Computed values

- HfMo5Ga2 (P-4m2, No. 115): PET-OMat-S (machine-learned potential) (remark: without LO-TO splitting) highest Γ-point phonon frequency 281 cm^-1
- AuInSn (Ima2, No. 46): vdW-DF-C09 (remark: without LO-TO splitting) highest Γ-point phonon frequency 157 cm^-1
- Li2ZrI6 (R-3, No. 148): PET-OMAD-S+D3(BJ) (machine-learned potential) (remark: without LO-TO splitting) highest Γ-point phonon frequency 283 cm^-1
- marcasite-type FeSe2 (Pnnm, No. 58): r2SCAN (remark: without LO-TO splitting) highest Γ-point phonon frequency 318 cm^-1
- KLiPdO2 (C2/m, No. 12): HSE06 (remark: without LO-TO splitting) highest Γ-point phonon frequency 606 cm^-1
- CsLuSe2 (P6_3/mmc, No. 194): r2SCAN+D3(BJ)-ATM (remark: without LO-TO splitting) highest Γ-point phonon frequency 199 cm^-1
- ScLaPt2Al2 (P-3m1, No. 164), at 8 GPa: MACE-MPA-0 (machine-learned potential) (remark: without LO-TO splitting) highest Γ-point phonon frequency 333 cm^-1
- B8 BaO, P63/mmc before relaxation: PBEsol (remark: without LO-TO splitting) highest Γ-point phonon frequency 427 cm^-1 [experimental value: BaO (Fm-3m): highest zone-centre phonon 146 cm⁻¹ (infrared TO mode)]
- SrAuGa3 (I4mm, No. 107): SevenNet-l3i5 (machine-learned potential) (remark: without LO-TO splitting) highest Γ-point phonon frequency 172 cm^-1
- Ba4PBiO (I4mm, No. 107): PBEsol (remark: without LO-TO splitting) highest Γ-point phonon frequency 290 cm^-1
- Ti2Tl (I4/mmm): PBEsol (remark: without LO-TO splitting) highest Γ-point phonon frequency 269 cm^-1
- WSiGe (P3212): r2SCAN (remark: without LO-TO splitting) highest Γ-point phonon frequency 361 cm^-1